Calculated properties

Formula, Space group, System, Theory, Remark, Result, expt.
Ga₂TeS, -, atomically thin sheet, r2SCAN, -, hole conductivity effective mass (directional harmonic mean) 0.188 m₀, -
ZnCdO₂, "P4/mmm, tetragonal", "(1 1 0) slab, 9.2 Å thick", r2SCAN, -, surface energy per unit area 0.6 J/m^2, -
Pt9GaSn2, P-3m1, -, PBEsol, -, density 18.27 g/cm3; average distance from each atom to its closest neighbor 2.777 angstrom; unit-cell edge length a 5.616 angstrom; c-axis length 6.866 angstrom; mean separation ⟨d⟩ between gallium and its 12 closest neighbors 2.787 angstrom; mean separation ⟨d⟩ between tin and its 12 closest neighbors 2.817 angstrom, -
SnGe₂Sb₂Te₆, "Cm, monoclinic", "Bi-on-Ge substitution (site 1 of 2), substituted fraction x = 1/6", r2SCAN+rVV10, -, ΔE_sub 0.1 eV, -
MnSnH3, Cmcm, -, PBE+D3(BJ), -, unit-cell edge length a 2.975 angstrom; b-axis length 13.82 angstrom; c-axis length 4.374 angstrom; density 6.523 g/cm3; average distance from each atom to its closest neighbor 1.749 angstrom; average interlayer distance d 6.911 angstrom, -
MoP₄, "C2/c, monoclinic", "(0 1 0) slab, 11.1 Å thick", PBEsol, -, average distance from each atom to its closest neighbor 2.239 angstrom; vertical distance between the film's topmost and bottommost nuclei 9.492 angstrom; shortest interatomic distance d_min 2.205 angstrom, -
CdZn₅O₆, "P3m1, trigonal", "Al-on-Zn substitution (site 1 of 5), substituted fraction x = 1/15", PBE, -, unit-cell edge length a 3.318 angstrom; c-axis length 16.31 angstrom; mean dopant–neighbour distance over the 4 closest atoms 1.822 angstrom; change in average atomic volume -0.475 %, -
ZrScAg5Hg, Amm2, -, r2SCAN, -, mean separation ⟨d⟩ between silver and its 12 closest neighbors 2.990 angstrom, -
Y₃ScIn₄Al₄N₁₂, "P3m1, trigonal", "neutral In vacancy defect (site 1 of 2), 24-atom host supercell, chemical potentials taken from the elemental phases", PET-OMat-S (machine-learned potential), -, formation energy E_f 4.0 eV, -
GeBiSbTe₄, "Pm, monoclinic", -, rev-vdW-DF2, -, formation energy -0.1 eV per atom, -
In₂AlAs₃, "P3m1, trigonal", "(112̄0) slab, 8.5 Å thick", LDA, -, ionization potential 5.3 eV, -
BaTiS₃, "Pm3̄m, cubic", -, BLYP, -, V/N 24 Å3/atom, BaTiS3 (P63/mmc): volume = 22.92 Å³/atom (diffraction)
Fe₃Co₂Pd, "Cmmm, orthorhombic", -, EAM (force field), doubtful: it relaxed to a cell whose proportions differ from the given one's by over 8%, V/N 12 Å3/atom, -
HfSSe, "P3m1, trigonal", "neutral Se interstitial, +1.5% biaxial (0001) strain, 27-atom supercell, elemental reference states", r2SCAN, doubtful: it includes the strain energy of another functional's geometry, formation energy E_f 2.7 eV, -
CoAgAl₂, "P4/mmm, tetragonal", "(1 1 0) slab, 6.0 Å thick", PET-OMat-S (machine-learned potential), -, surface energy per unit area 1.4 J/m^2, -
ZrO2, P42/nmc, "(100) surface, 5.4 Å film", HSE06, -, calculated bandgap energy 4.1 eV, "bulk ZrO2 (tetragonal, P42/nmc): band gap = 5.8 eV"
BeZnSeTe, "P3m1, trigonal", "Li-on-Be substitution, substituted fraction x = 1/9", PBE, doubtful, total magnetization of the cell 0.000 Bohr magnetons; highest spin magnetic moment among all atomic sites 0.000 Bohr magnetons, -
Heusler AuAgZn₂, -, -, WC, -, DOS within ~0.2 eV of E_F 0.235 states/eV per atom; average v_F 14.29 10⁵ m/s, -
VReSi₄, "C2/m, monoclinic", "(1 0 0) slab, 11.6 Å thick", LDA, -, calculated bandgap energy 0.0 eV, -
CdZnW₂O₈, "P2, monoclinic", -, PET-MAD-S 1.6 (machine-learned potential), -, modulus of rigidity (Hill average) 35.58 GPa; VRH-averaged elastic modulus E 98.04 GPa; Poisson's ratio ν_H in the Hill approximation 0.378; v_L (polycrystal) 4.781 km/s; v_t (polycrystal) 2.118 km/s; elastic-constant Debye temperature T_D 313.0 K, -
TlIn₃SbBi₃, "Amm2, orthorhombic", -, r2SCAN, -, DOS within ~0.4 eV of E_F 0.341 states/eV per atom, -
Be₂BiI, "P3m1, trigonal", "(112̄0) slab, 4.1 Å thick", PBE, doubtful: it includes the strain energy of another functional's geometry, surface energy per unit area 0.1 J/m^2, -
Zn₄Te₃S, "P4̄3m, cubic", -, PET-MAD-S 1.6+D3(BJ) (machine-learned potential), -, highest zone-center phonon frequency of the computed cell 267.0 cm⁻¹; energy relative to the composition-weighted average of ZnTe and ZnS in their F4̄3m forms 42.25 meV per atom, -
WMoS₂Se₂, "P6̄m2, hexagonal", "neutral Mo vacancy defect, 24-site supercell", PBEsol, "doubtful: the moment doesn't fit the electron count, so bands are partly filled on this k-mesh", total magnetization of the cell 1.812 Bohr magnetons; highest spin magnetic moment among all atomic sites 0.270 Bohr magnetons, -